PET-OMat-S (machine-learned potential) run on NaBiS₂ (sodium bismuth sulfide) (R3m, #160) finished: volume = 24.9 Å³ per atom
r²SCAN+SOC run on Ag₃Pt (I4/mmm, #139) finished: volume = 16.6 Å³ per atom
EAM (force field) run on Ni₃Pt₄Pd (I4/mmm, #139), +1.5% biaxial strain in the (110) plane finished: volume = 13.4 Å³ per atom
DFT-PBEsol run on CoAu2Pd (P4/mmm) finished: volume = 14.8 Å³ per atom
N12 run on InGa6As3Sb4 (R3m) finished: volume = 26.8 Å³ per atom
MEAM (force field) run on Co₂Mn₃ (C2/c, #15) finished: volume = 11.6 Å³ per atom
DFT-PBEsol run on Zn₂Be₂HgSTe₄ (P1, #1) finished: volume = 24.5 Å³ per atom
DFT-PBEsol run on Lu6Se5 (C2/m), -1.6% biaxial strain in the (001) plane finished: volume = 22.2 Å³ per atom
SCAN+rVV10 run on SrNiCl6 (R-3) finished: volume = 23.7 Å³ per atom
DFT-r2SCAN run on SiO2 (P6222), -1.2% uniaxial strain along [0001] finished: volume = 13.6 Å³ per atom [experiment: unstrained SiO2 (P6222): volume 13.23 Å³/atom (diffraction)]
r²SCAN-L run on In3AlN2As2 (Pmm2) finished: volume = 19.9 Å³ per atom
DFT-PBEsol run on TiSSe (Cc, #9) finished: volume = 25.4 Å³ per atom
rev-vdW-DF2 run on Pt₄SnS₇Se₃ (P3m1, #156) finished: volume = 19.8 Å³ per atom
r²SCAN+SOC run on Pt₃TcO₆ (Cmmm, #65), +3% biaxial strain in the (010) plane finished: volume = 11.7 Å³ per atom
PET-OMAD-S (machine-learned potential) run on AgAlSiTe2Se2 (C2), C2 order with 33% unlike pairs finished: volume = 27.2 Å³ per atom
vdW-DF run on ZrSiS (zirconium silicon sulfide) (P4/nmm, #129) finished: volume = 17.9 Å³ per atom [experiment: volume 16.95 Å³/atom (diffraction)]